{"compound": "NaLa2FeO6", "space_group": "#148", "method": "r²SCAN", "magnetic moment [μB/atom]": 0.3}
{"compound": "BaTaO3", "space_group": "#221", "method": "r²SCAN", "atomic volume [A^3/atom]": 14}
{"compound": "Ba2TiMoO6", "space_group": "#225", "method": "CHGNet 0.3.0 (machine-learned potential)", "min. optical phonon freq. at Γ (imag. as negative) [cm⁻¹]": 33.34}
{"compound": "BAlSb2", "space_group": "R3m", "system": "-1% biaxial strain in the (0001) plane", "method": "MACE-MPA-0 (machine-learned potential)", "atomic volume [A^3/atom]": 24}
{"compound": "AsCoO3", "space_group": "#99", "system": "at 5 GPa", "method": "r²SCAN", "mean density of states in a window of roughly ±0.2 eV centred on EF [states/eV per atom]": 0.057}
{"compound": "WVO4", "space_group": "#65", "method": "LDA", "atomic volume [A^3/atom]": 10}
{"compound": "ordered Hg0.5Zn0.5S", "space_group": "#160", "method": "AM05", "atomic volume [A^3/atom]": 22}
{"compound": "Ce2YScO6", "space_group": "#156", "method": "PBE", "maximum local spin moment [Bohr magnetons]": 0.832}
{"compound": "ordered GaTe0.25Se0.75", "space_group": "#156", "system": "-1.5% uniaxial strain along [1-100]", "method": "PBE+D3(BJ)", "atomic volume [A^3/atom]": 26}
{"compound": "Zn2STe", "space_group": "P3m1", "method": "Stillinger-Weber (force field)", "K0 [GPa]": 95}
{"compound": "ordered Rb1.5K1.5AgO", "space_group": "#115", "method": "AM05", "K0 [GPa]": 18}
{"compound": "CuPt-type In0.5Ga0.5As", "system": "+1% uniaxial strain along [0001]", "method": "vdW-DF-cx", "calculated electronic band gap [eV]": 0.0, "experiment": "unstrained In0.5Ga0.5As (alloy, F-43m): band gap = 0.75 eV"}
{"compound": "rutile TiO2", "system": "+1.5% biaxial strain in the (001) plane", "method": "GW (G0W0 from PBE)", "calculated electronic band gap [eV]": 3.3, "experiment": "unstrained TiO2 (rutile, P42/mnm): band gap = 3.05 eV (298 K)"}
{"compound": "ordered CsSnCl1.5Br1.5", "space_group": "#99", "system": "+0.8% biaxial strain in the (110) plane", "method": "LDA", "calculated electronic band gap [eV]": 0.8, "experiment": "unstrained CsSnCl1.5Br1.5 (alloy, Pm-3m): band gap = 2.26 eV (diffuse reflectance)"}
{"compound": "θ-Ga2Cu", "space_group": "P4/mmm", "method": "PET-OMat-S (machine-learned potential)", "C44 [GPa]": 19.05, "VRH Poisson's ratio": 0.383, "polycrystalline longitudinal sound velocity [km s⁻¹]": 3.830, "S-wave velocity of the polycrystalline material [km s⁻¹]": 1.670, "Debye temperature from elastic constants [K]": 218.2}
{"compound": "CsGeI2Br", "space_group": "#47", "system": "-1.6% biaxial strain in the (001) plane", "method": "PBEsol", "atomic volume [A^3/atom]": 37}
{"compound": "Al3SbAs2", "space_group": "P3m1", "method": "PBE", "unit-cell edge length a [Å]": 4.171, "lattice constant c [Å]": 10.23, "mass density [g/cc]": 3.797, "mean nearest-neighbour (NN) spacing [Å]": 2.515, "shortest Al–neighbor distance in the first coordination shell [Å]": 2.484, "maximum first-shell Al–neighbour separation r_max [Å]": 2.684}
{"compound": "ordered ZnGa1.5Al0.5O4", "space_group": "#166", "system": "-1.5% biaxial strain in the (0001) plane", "method": "HSE06@PBE", "calculated electronic band gap [eV]": 4.7}
{"compound": "ZrSSe", "space_group": "#8", "method": "PBEsol", "formation enthalpy [eV atom⁻¹]": -1.5}
{"compound": "In2SbAlAs4", "space_group": "#156", "method": "PBE", "remark": "doubtful", "mean density of states in a window of roughly ±0.2 eV centred on EF [states/eV per atom]": 0.107}
{"compound": "ordered Sc0.5Al0.5N", "space_group": "#160", "system": "+1.5% biaxial strain in the (10-10) plane", "method": "HSE06", "calculated electronic band gap [eV]": 4.1}
{"compound": "hcp Y", "space_group": "#194", "method": "TPSS", "atomic volume [A^3/atom]": 32, "experiment": "volume = 33.01 Å³/atom (diffraction)"}
{"compound": "K2BiSbO6", "space_group": "#146", "system": "-4.5% biaxial strain in the (10-10) plane, other dimensions held", "method": "PBE", "mean nearest-neighbour (NN) spacing [Å]": 2.128, "shortest Bi–neighbor distance in the first coordination shell [Å]": 2.101, "maximum first-shell Bi–neighbour separation r_max [Å]": 2.152}
{"compound": "MgSnS2", "system": "sheet, +4% uniaxial strain along a shortest lattice vector, other dimensions held", "method": "PET-OMAD-S (machine-learned potential)", "strain-induced change in total energy [meV/atom]": 9.458, "uniaxial membrane stress (negative in compression) [N/m]": 2.162}
{"compound": "InS", "system": "sheet", "method": "PBEsol", "remark": "without LO-TO splitting", "top zone-centre optical mode [cm⁻¹]": 291}
{"compound": "Sc3InAl3N7", "space_group": "#107", "method": "PBEsol", "Voigt–Reuss–Hill shear modulus [GPa]": 152.5, "VRH Young's modulus [GPa]": 368.9, "C11 [GPa]": 429.8, "C12 [GPa]": 62.46, "C13 [GPa]": 136.6}
{"compound": "Ta2TiN3", "space_group": "#174", "method": "PBEsol", "mean density of states in a window of roughly ±0.2 eV centred on EF [states/eV per atom]": 0.243}
{"compound": "TiMo", "space_group": "Cmmm", "system": "+1% uniaxial strain along [010], other dimensions held", "method": "PBE", "min. optical phonon freq. at Γ (imag. as negative) [cm⁻¹]": 163.9}
{"compound": "NbSe2", "system": "sheet", "method": "LDA", "mean nearest-neighbour (NN) spacing [Å]": 2.568, "thickness t measured between outermost atomic centres [Å]": 3.324, "unit-cell edge length a [Å]": 3.390, "⟨d⟩ from the Nb site to its 8 NNs [Å]": 2.773}
{"compound": "WC-type NbN", "space_group": "#187", "method": "PBE", "atomic volume [A^3/atom]": 11, "experiment": "volume = 10.44 Å³/atom (diffraction)"}
{"compound": "cubic perovskite YAlO3", "space_group": "#221", "system": "at 5 GPa", "method": "LDA (VWN)", "hole conductivity effective mass (directional harmonic mean) [m_e]": 0.728}
{"compound": "Pb2HfTiO6", "space_group": "I4/m", "method": "HSE06", "calculated lowest direct bandgap [eV]": 3.701}